| compound | symmetry | case | theory | remark | result | expt. |
|---|---|---|---|---|---|---|
| W4S5Te3 | Cm | -3.6% biaxial strain in the (100) plane, other dimensions held | PBE+D3(BJ) | doubtful: the gap is so narrow that the bands may be crossed or inverted | calculated lowest direct band-gap energy E$_{dir}$ 0.835 eV | - |
| ordered Hg$_{0.25}$Zn$_{0.75}$Se | P3m1 | - | HSE06@PBE | - | calculated energy band gap 0.98 eV | - |
| In$_{2}$O | Pn$\bar{3}$m | - | PBE | - | mean nearest-neighbour (NN) spacing 2.225 Å; a 5.139 Å; mean distance between the indium site and the 2 closest atoms 2.225 Å | - |
| Sc$_{2}$SeTe$_{2}$ | P$\bar{6}$m2 | biaxial ε$_{∥}$ = -2%, (0001) plane | PET-OMAD-S (machine-learned potential) | - | cell volume per atom 28.4 Å³/atom | - |
| InSb | - | biaxial ε$_{∥}$ = -1.5%, (001) plane | r2SCAN | - | cell volume per atom 34.7 Å³/atom | unstrained InSb (F-43m): volume = 33.98 Å³/atom (diffraction) |
| TlBiSe2 | R-3m | on the lattice of TlBiS2 | r2SCAN | - | lowest q = 0 optical phonon frequency ν$_{opt}$ (minus sign if imaginary) 52.80 1/cm | - |
| KLiTe2 | P63/mmc | at 2 GPa | PBE+D4 | - | cell volume per atom 30.9 Å³/atom | - |
| ordered MgS$_{0.5}$Se$_{0.25}$Te$_{0.25}$ | P3m1 | - | SCAN | doubtful: it includes the strain energy of another functional's geometry | formation energy from the elements -1.41 eV/atom | - |